Calculated properties

Within DFT (PBEsol), triclinic Ga<sub>4</sub>Se<sub>3</sub>S<sub>5</sub> (P1, triclinic) (-2.4% isotropic strain within the (001) plane) is found to have a lowest optical phonon at the zone centre (negative if imaginary) of 50.67 cm⁻¹.
Ba3Lu4O9 (R3) was studied in DFT (PBEsol), where its lowest optical phonon at the zone centre (negative if imaginary) equals 32.61 cm⁻¹, its mean electronic relative permittivity equals 4.402, its long-wavelength refractive index (mean over directions) equals 2.098 and its birefringence (extraordinary less ordinary index) equals 0.039.
cubic FeCo<sub>2</sub>Ga (Fm-3m, cubic) was studied in r2SCAN meta-GGA, where its density of states within about 0.2 eV of the Fermi level equals 0.399 states/eV per atom, its mean Fermi velocity equals 4.906 10⁵ m/s, its spin polarisation near the Fermi level equals -7.76 % and its largest spin moment on one atom equals 2.961 μB.
monoclinic Na<sub>2</sub>HOBr (P2<sub>1</sub>/m, monoclinic) was studied in HSE06 hybrid DFT, where its calculated band gap equals 4.90 eV.
rhombohedral In<sub>5</sub>As<sub>4</sub>Sb (R3m, rhombohedral) (at a pressure of 0.5 GPa) was studied in PET-OMAD-S (machine-learned potential), where its volume equals 29.2 Å³ per atom.
Within HSE12s, SrCaSbI (R3m) is found to have a volume of 37.8 Å³ per atom.
Within vdW-DF3-opt1, tetragonal Ta<sub>3</sub>NbW<sub>4</sub> (P4/mmm, tetragonal) is found to have a volume of 16.6 Å³ per atom.
trigonal Mg<sub>6</sub>IrAg<sub>2</sub> (P-3m1, trigonal) was studied in r2SCAN meta-GGA, where its formation energy equals -0.16 eV per atom.
Within r2SCAN meta-GGA, monoclinic Mg<sub>2</sub>ZnS<sub>3</sub> (Cc, monoclinic) is found to have a volume of 21.6 Å³ per atom.
Within DFT (PBEsol), orthorhombic Ca<sub>3</sub>YLu<sub>2</sub>Ni<sub>6</sub> (Cmmm, orthorhombic) is found to have a density of states within about 0.4 eV of the Fermi level of 0.583 states/eV per atom.
Within PET-OMAD-S (machine-learned potential), orthorhombic TiIrRuCu (Pmmm, orthorhombic) is found to have a formation energy of -0.39 eV per atom.
Within r2SCAN meta-GGA, rhombohedral Cd<sub>4</sub>Mg<sub>3</sub>Se<sub>2</sub>Te<sub>5</sub> (R3m, rhombohedral) is found to have a volume of 32.6 Å³ per atom.
monoclinic WSeTe (Pm, monoclinic) was studied in HSE06+D3(BJ) (remark: without LO-TO splitting), where its highest zone-center phonon frequency equals 298 cm⁻¹.
tetragonal In<sub>2</sub>AgZn (P4mm, tetragonal) was studied in r2SCAN meta-GGA, where its calculated band gap equals 0.00 eV.
tetragonal BaSnN<sub>2</sub> (I-42d, tetragonal) was studied in LAK, where its calculated band gap equals 2.29 eV.
Within r2SCAN meta-GGA, orthorhombic PtGe<sub>2</sub> (Pnnm, orthorhombic) is found to have a volume of 17.7 Å³ per atom. When PtGe2 (Pnnm) is measured, the volume is 17.39 Å³/atom (diffraction).
cubic CsLuRuH<sub>6</sub> (F-43m, cubic) was studied in HLE16 (remark: doubtful), where its mean electron effective mass equals 2.17 electron masses.
Sr3CaMg2Se6 (C2) was studied in r2SCAN meta-GGA (remark: doubtful), where its mean electron effective mass equals 0.41 electron masses.
tetragonal YScAl<sub>2</sub>N<sub>4</sub> (P4/mmm, tetragonal) was studied in vdW-DF3-opt1, where its volume equals 11.0 Å³ per atom.
tetragonal TaPd<sub>2</sub>Al (P4/mmm, tetragonal) (-1% isotropic strain within the (001) plane) was studied in HSE06 hybrid DFT, where its volume equals 14.9 Å³ per atom.
Within AM05, monoclinic Y<sub>4</sub>ScAlN<sub>6</sub> (C2/m, monoclinic) (remark: doubtful: the gap is so narrow that the bands may be inverted) is found to have a mean electron effective mass of 0.21 electron masses.
Within GFN1-xTB (tight binding), rhombohedral InAl<sub>4</sub>NAs<sub>4</sub> (R3m, rhombohedral) (remark: without LO-TO splitting) is found to have a highest zone-center phonon frequency of 580 cm⁻¹.
monoclinic BaGaH<sub>5</sub> (P2<sub>1</sub>, monoclinic) was studied in evGW0@r2SCAN, where its calculated smallest direct gap equals 5.641 eV.
Within HSE12s, rhombohedral InGa<sub>5</sub>AlSb<sub>7</sub> (R3m, rhombohedral) is found to have a calculated band gap of 0.67 eV.
Within DFT (PBEsol), rhombohedral Pb<sub>5</sub>S<sub>3</sub>Se<sub>2</sub> (R-3m, rhombohedral) is found to have a lowest optical phonon at the zone centre (negative if imaginary) of 32.46 cm⁻¹.
Within HSE06 hybrid DFT, Ba2Sr2Ca4Si3Ge (I4mm) (remark: doubtful) is found to have a mean electron effective mass of 0.31 electron masses.
tetragonal MgAg<sub>2</sub>Cu (I4/mmm, tetragonal) was studied in DFT (PBEsol), where its lowest optical phonon at the zone centre (negative if imaginary) equals 93.27 cm⁻¹.
rhombohedral KBrCl<sub>2</sub> (R-3m, rhombohedral) was studied in vdW-DF-cx, where its lowest optical phonon at the zone centre (negative if imaginary) equals 73.05 cm⁻¹.
Within HSE06 hybrid DFT, cubic LiF (Fm-3m, cubic) (+0.8% isotropic strain within the (110) plane) is found to have a calculated band gap of 11.33 eV. Measurements on unstrained LiF (rock salt, Fm-3m) find a band gap of 13.7 eV (mostly low-temperature values).
trigonal Al<sub>3</sub>PAsSb (P3m1, trigonal) was studied in B3PW91, where its calculated band gap equals 1.61 eV.
monoclinic Cd₄Mg₂TeSSe₄ (C2/m) (-2.25% biaxial strain in the (001) plane) was studied in HSE06 hybrid DFT, where its calculated smallest direct gap equals 0.492 eV, its energy relative to the unstrained cell equals 8.933 meV/atom and its mean in-plane stress, positive in tension equals -2.893 GPa.
tetragonal HgCdZn<sub>6</sub>Se<sub>8</sub> (P-42m, tetragonal) was studied in HSE12s, where its calculated smallest direct gap equals 1.989 eV.